Task: estimate the r2SCAN meta-GGA result for La2Ir2In [Immm].
Answer: volume per atom 23.7 Å³ per atom

Task: estimate the r2SCAN+U result for Cd5V3O(PO4)6 [C2/c].
Answer: volume per atom 12.1 Å³ per atom
As measured, Cd5V3O(PO4)6 (C2/c) has a volume of 11.98 Å³/atom (diffraction).